Simulation summary

## CsRbTlBi, (010) slab, approximately 9 Å thick, indexed in the ordered unit cell, with K on the outermost Rb sites
TM results
work function: 2.18 eV

## MnPd2In (Fm-3m), (110) surface, 8.9 Å film
HSE06 hybrid DFT results
work function: 4.44 eV

## Nb2Si (I4/mcm), (100) surface, 9.2 Å film
HSE06 hybrid DFT results
remark: doubtful: it includes the strain energy of another functional's geometry
surface energy: 3.17 J/m²

## manganese(II) fluorosulfate (P-3)
rVV10 results
elastic constant C44: 14.35 GPa
largest spin moment on one atom: 4.362 μB
Poisson's ratio (Hill average): 0.240

## Ba2Ag4BiAs3 (P-4m2), neutral Kr interstitial, 30-atom cell, from the pure elements
DFT (PBEsol) results
remark: doubtful
formation energy: 4.03 eV

## yttrium orthoscandate (Imma), Ba substituting for Y, 1 of 6 replaced
GW (G0W0 from r²SCAN) results
theoretical widest gap near the Fermi level: 4.446 eV
theoretical gap between filled and empty levels: 0.936 eV
observed: YScO3 (amorphous): band gap 6.0 eV (film)

## A15 V3Pd (Pm-3n), Si substituting for vanadium, 1 of 24 replaced
BEEF-vdW results
remark: doubtful: it includes the strain energy of another functional's geometry
substitution energy: -0.83 eV

## Co2Ni2Cu (P-3m1), (10-10) slab, 6.4 Å slab
DFT (PBEsol) results
mean distance to the nearest neighbour: 2.360 Å
distance between the film's outermost nuclei: 5.397 Å
shortest distance between two atoms: 2.286 Å

## CdZnSe2 (I-42d), Sb substituting for Se, 1 of 16 replaced
HSE06 hybrid DFT results
theoretical gap between filled and empty levels: 0.000 eV
largest spin moment on one atom: 0.280 μB

## TiNbV4 (F-43m), W substituting for Nb, 1 in 4
HSE06 hybrid DFT results
density of states within about 0.4 eV of the Fermi level: 1.223 states/eV per atom

## Al2O3 (Pbcn), Cd substituting for Al, 1 in 16
r2SCAN meta-GGA results
net spin moment of the cell: 1 μB
largest spin moment on one atom: 0.208 μB

## Ba2BiNbO6 (R3), neutral Ba interstitial, 30-atom cell
GW (G0W0 from r²SCAN) results
theoretical widest gap near the Fermi level: 2.329 eV
theoretical gap between filled and empty levels: 0.670 eV
observed: Ba2BiNbO6 (double perovskite, R-3): band gap 2.8 eV (film, 300 K, UV-vis-NIR absorption)

## Mg2Sc3MnS8 (R-3m), neutral Mg antisite on the Sc site, 28-atom supercell
HSE06 hybrid DFT results
net spin moment of the cell: 7 μB
largest spin moment on one atom: 3.916 μB

## LuSc5Ru4Al2 (I4/mmm)
DFT (PBEsol) results
volume: 17.3 Å³ per atom

## HfNiGe (F-43m)
DFT (PBEsol) results
remark: without LO-TO splitting
highest zone-center phonon frequency: 249 cm⁻¹

## cubic perovskite potassium metatantalate, S substituting for O, doped with 2.38% sulfur
optB88-vdW results
theoretical widest gap near the Fermi level: 1.704 eV
theoretical gap between filled and empty levels: 1.704 eV
observed: undoped KTaO3 (Pm-3m): band gap 3.55 eV (295 K, spectroscopic ellipsometry)

## BaNi4Au8 (I4/mmm)
r2SCAN meta-GGA results
density of states within about 0.4 eV of the Fermi level: 0.769 states/eV per atom

## BaSr3Hf2Se8 (Pm)
BEEF-vdW results
theoretical band gap: 2.26 eV

## Sn2Si6C5Ge3 (Pm), neutral Ge antisite on the Sn site (next to 2 C), 32-atom supercell
r2SCAN meta-GGA results
mean outward shift of the defect site's first shell of neighbours: -0.153 Å
largest shift of a host atom: 0.190 Å

## CoAsO4 (Pnc2), Ni substituting for Co, 1 of 4 replaced
r2SCAN meta-GGA results
lattice constant a: 4.724 Å
lattice constant b: 4.262 Å
lattice constant c: 5.293 Å
mean distance from the doped site to its 6 nearest neighbours: 1.936 Å
change in volume per atom: 1.121 %

## NbIrNiZn (I-4m2), Pt substituting for Ni, 1 of 8 replaced
vdW-DF results
remark: doubtful: it includes the strain energy of another functional's geometry
substitution energy: -0.57 eV

## Sb2SSe2 (R3m), two-dimensional crystal, 2 monolayers
TASK results
theoretical smallest direct gap: 0.892 eV
observed: Sb2SSe2 (alloy, Pnma): band gap 1.25 eV (nanostructure, optical absorption)

## Sc5Si3 (P63/mcm), Lu substituting for Sc (15-fold site), 1 of 30 replaced
r²SCAN+SOC results
remark: doubtful: it includes the strain energy of another functional's geometry
substitution energy: 0.08 eV

## La2PtAl6Si4 (R-3m), (10-11) slab, 7.2 Å slab
r2SCAN meta-GGA results
mean distance to the nearest neighbour: 2.536 Å
distance between the film's outermost nuclei: 6.370 Å
shortest distance between two atoms: 2.408 Å